First-principles data

When Sn3Si4Ge7 (R3m) (R3m order with 43% unlike pairs) is calculated with r²SCAN, the energy relative to the R3m order with 29% unlike pairs is -0.088 meV/atom.
When chloranil (C₆Cl₄O₂) ((001) in-plane biaxial strain of +1.5%, no out-of-plane cell relaxation) is calculated with r²SCAN+rVV10 (remark: doubtful), the hole mass (harmonic mean over directions) is 2.704 m_e.
When HgZnSi₂O₆ (P3m1, trigonal) is calculated with r²SCAN, the density is 6.619 g/cm³, the mean distance to the nearest neighbour is 1.808 Å, the lattice constant a is 3.161 Å, the lattice constant c is 12.12 Å and the mean distance from the Hg site to its 6 nearest neighbours is 2.359 Å.
We ran rSCAN on scandium oxide (Sc₃O) (P6₃22, hexagonal) (+1% (0001) biaxial strain) and found that its density of states within about 0.2 eV of the Fermi level is 1.262 states/eV per atom.
We ran LDA on CoSb2-type IrN₂ (-1% strain applied along the [010] axis) and found that its calculated smallest direct gap is 0.885 eV.
When Mo2IrCo (P4/mmm) is calculated with HSEsol, the calculated band gap is 0.00 eV.
We ran GGA-PBEsol on gold germanide (AuGe₄) (Ccce, orthorhombic) (+2.4% (010) biaxial strain) and found that its volume is 18.9 Å³/atom.
When Cd₂Hg₂ZnSe₃S₂ (Cm, monoclinic) (+1% (100) biaxial strain) is calculated with PET-OMat-S (machine-learned potential), the volume is 27.6 Å³/atom.
We ran MACE-MPA-0 (machine-learned potential) on In₂Al₄As₅Bi (P3m1, trigonal) (-2.25% (0001) biaxial strain) and found that its energy relative to the unstrained cell is 10.13 meV/atom and its mean in-plane stress, positive in tension is -2.784 GPa.
We ran RPA@PBEsol on Mn3Al2B2 (Cmmm) (spins ferromagnetic) (remark: doubtful: it includes the strain energy of another functional's geometry) and found that its formation energy is -0.35 eV/atom.
When PdPtNi2Si4 (P1) (P1 order with 33% unlike pairs) is calculated with r²SCAN, the density of states within about 0.4 eV of the Fermi level is 0.293 states/eV per atom and the energy relative to the Pm order is -1.612 meV/atom.
We ran LDA on Y₃Si₂C₂ (I4/mmm, tetragonal) and found that its calculated band gap is 0.00 eV.
We ran HSE on lead telluride (Pb₂Te₃) (C2/c, monoclinic) and found that its calculated smallest direct gap is 0.913 eV and its hole mass (harmonic mean over directions) is 0.190 m_e.
When cesium scandium iodide (Cs₂ScI₅) (P4/mmm, tetragonal) (+1.5% strain applied along the [001] axis) is calculated with HSE, the volume is 52.2 Å³/atom.
When IrCo₄Ni₃ intermetallic (P3m1, trigonal) is calculated with r²SCAN+rVV10, the volume is 11.2 Å³/atom.
When NbAu₄ intermetallic (I4/mmm, tetragonal) is calculated with SevenNet-l3i5 (machine-learned potential), the shear modulus (Hill average) is 7.37 GPa, the Young's modulus (Hill average) is 21.77 GPa, the elastic constant C11 is 163.6 GPa, the elastic constant C12 is 159.6 GPa, the elastic constant C13 is 149.1 GPa and the elastic constant C33 is 173.7 GPa.
When Au₃Ag₆In₂ intermetallic (C2/m, monoclinic) is calculated with GGA-PBEsol, the bulk modulus is 122 GPa.
When sodium calcium yttrium sulfide (Na₃CaYS₄) (P-43m, cubic) is calculated with GGA-PBEsol, the density is 2.254 g/cm³, the mean distance to the nearest neighbour is 2.679 Å, the lattice constant a is 6.217 Å and the mean distance from the S site to its 5 nearest neighbours is 2.700 Å.
When YGa₃ intermetallic (Pm-3m, cubic) ((001) in-plane biaxial strain of -3%, no out-of-plane cell relaxation) is calculated with LDA, the density of states within about 0.2 eV of the Fermi level is 0.394 states/eV per atom, the energy relative to the unstrained cell is 23.56 meV/atom and the mean in-plane stress, positive in tension is -7.289 GPa.
We ran r²SCAN on indium telluride (In₄Te₃) (Pnnm, orthorhombic) and found that its lattice constant a is 12.99 Å, its lattice constant b is 16.00 Å, its lattice constant c is 4.472 Å, its density is 6.018 g/cm³, its mean distance to the nearest neighbour is 2.888 Å and its shortest distance from In to its first shell of neighbours is 2.801 Å. Experiment gives it a = 12.749 Å (single crystal, single-crystal X-ray diffraction, on the paper's own axes).
When nickel phosphide (Ni₂P) (I4/mcm, tetragonal) is calculated with SevenNet-0 (machine-learned potential) (remark: doubtful), the volume is 12.0 Å³/atom. As measured, Ni2P (P-62m) has a volume of 11.17 Å³/atom (diffraction).
We ran SevenNet-l3i5+D3(BJ) (machine-learned potential) on C₆Cl₄S₄ (P2₁/c, monoclinic) (remark: doubtful: it relaxed to a cell whose proportions differ from the given one's by over 8%) and found that its volume is 19.4 Å³/atom.
We ran HSE on Ta2Co2AlBi (I-42d) and found that its formation energy is -0.06 eV/atom.
We ran r²SCAN-L on platinum copper fluoride (PtCuF₄) (Immm, orthorhombic) and found that its density of states within about 0.2 eV of the Fermi level is 0.367 states/eV per atom, its spin polarisation near the Fermi level is -83.55 % and its largest spin moment on one atom is 0.513 μB.
When Li₃LuBi₂ intermetallic (P-3m1, trigonal) is calculated with GGA-PBEsol, the volume is 21.4 Å³/atom.
We ran HSE on copper vanadium oxide (CuV₂O₆) (P-1, triclinic) (+2% strain applied along the [001] axis) and found that its longest distance from O to its first shell of neighbours is 1.991 Å.
When Zr₄NbCN₄ (R3m, rhombohedral) is calculated with GGA-PBEsol, the calculated band gap is 0.00 eV.
We ran HSE on BaSrLaTaO₆ (Cm, monoclinic) (-3% strain applied along the [001] axis) and found that its mean electron effective mass is 0.75 m_e.
We ran GGA-PBEsol on zirconium titanium cobalt silicide (ZrTiCoSi₂) (I-4m2, tetragonal) and found that its transverse speed of sound in a polycrystal is 3.020 km/s and its elastic Debye temperature is 410.4 K.
We ran HSE on Mg₃Sc₄Al intermetallic (P4/mmm, tetragonal) (remark: without LO-TO splitting) and found that its highest zone-center phonon frequency is 276 cm-1.
When TiZr₃S₄Se₄ (P3m1, trigonal) is calculated with LDA, the density of states within about 0.4 eV of the Fermi level is 0.480 states/eV per atom.
When zirconium carbide (Zr₂C) (P-3m1, trigonal) (in the unit cell of Ti₂C) is calculated with HSEsol, the density of states within about 0.2 eV of the Fermi level is 0.488 states/eV per atom and the mean Fermi velocity is 4.345 10⁵ m/s.